With r2SCAN+D3, we obtain for SrGa2Se4 (space group Ama2) a net magnetization of 0.0 μB per atom.
With DFT (PBE), we obtain for W4AlC5 (space group P63/mmc) a calculated density of 13.29 g/cc, a formation energy with respect to competing phases of 89 meV per atom, a crystal binding energy relative to isolated atoms of 7.68 eV per atom and a total DOS at the Fermi energy of 0.34 per eV per atom.
Calculations on Co2Sb5Te (space group C2/m) with DFT (r2SCAN) yield a volume per atom of 24 Å³/atom.
With r2SCAN+rVV10, we obtain for K5AlTe4 (space group Pmmn) a volume per atom of 44 Å³/atom.
Calculations on Ba2EuCu3O7 (space group Pmmm) with DFT (r2SCAN) yield a calculated density of 6.96 g/cc, a formation energy with respect to competing phases of -2 meV per atom, a crystal binding energy relative to isolated atoms of 4.84 eV per atom and a total DOS at the Fermi energy of 0.22 per eV per atom.
Calculations on Gd2LuPt2 (space group C2/m) with DFT (r2SCAN) yield a calculated density of 11.99 g/cc, a formation energy with respect to competing phases of 41 meV per atom, a crystal binding energy relative to isolated atoms of 5.82 eV per atom and a total DOS at the Fermi energy of 0.65 per eV per atom.
Calculations on Y4B3C4 (space group P-1) (no spin) with DFT (r2SCAN) yield a formation energy from the elements of -0.6 eV per atom.
With DFT (r2SCAN), we obtain for ZrSiSb (space group Pnma) a formation energy from the elements of -0.6 eV per atom.
Calculations on BaLaNbVO6 (space group C2/m) with DFT (r2SCAN) yield a net magnetization of 0.0 μB per atom.
Calculations on B2 YMg(210) (space group Pm-3m) with DFT (r2SCAN) yield a surface energy σ of 1.1 J/m^2.
Calculations on Cs2NiSb2 (space group Cmcm) with HSE06 with spin-orbit coupling yield a calculated E_g of 1.4 eV.
Calculations on LaCo3Ni2 (space group P6/mmm) with DFT (r2SCAN) yield a volume per atom of 14 Å³/atom.
With r2SCAN+U, we obtain for Pb2Mn2CrO9 (space group P-1) a volume per atom of 13 Å³/atom. As measured, it has a volume of 12.99 Å³/atom (diffraction).
Calculations on Co2H (space group I41/amd) with DFT (r2SCAN) yield a calculated E_g of 0.0 eV.
Calculations on LiSrBi (space group Pnma) with r2SCAN+rVV10 yield a calculated density of 5.89 g/cc, a formation energy with respect to competing phases of -84 meV per atom and a crystal binding energy relative to isolated atoms of 3.05 eV per atom.
Calculations on ZrPd2Zn (space group P63/mmc) with DFT (r2SCAN) yield a calculated density of 9.04 g/cc, a formation energy with respect to competing phases of 23 meV per atom, a crystal binding energy relative to isolated atoms of 4.51 eV per atom and a total DOS at the Fermi energy of 0.49 per eV per atom.
Calculations on VCl4 (space group I222) with r2SCAN+U+rVV10 (remark: the magnetic order is undecided) yield a net magnetization of 0.2 μB per atom.
Calculations on TlAuBr3 (space group C2/m) with r2SCAN+rVV10 yield a formation energy from the elements of -0.5 eV per atom.
Calculations on Li7Rh (space group I41/amd) with DFT (r2SCAN) yield a volume per atom of 16 Å³/atom.
Calculations on Sr(OCN)2 (space group Fdd2) with r2SCAN+rVV10 yield a compression modulus of 48 GPa.
Calculations on LiZn2V3O8 (space group C2/m) with r2SCAN+U yield a largest site-resolved magnetic moment of 1.40 μ_B, a μ_0M of 0.00 T and an energy gain of the FM state over the most stable alternative spin configuration of -1 meV per magnetic atom.
With r2SCANh, we obtain for NaBaPdH3 (space group P63/mmc) a volume per atom of 16 Å³/atom.
Calculations on NaScSbBr7 (space group P-1) with hybrid DFT (HSE06) yield a calculated minimum direct band gap of 3.95 eV.
With DFT (r2SCAN), we obtain for ThVO4F (space group P21/c) a volume per atom of 14 Å³/atom.